Sr3CaRu2O9 (P21/c): calculated and measured properties

Volume
- calculated, r²SCAN: 13.12 Å³/atom
- lab: 13.14 Å³/atom (diffraction)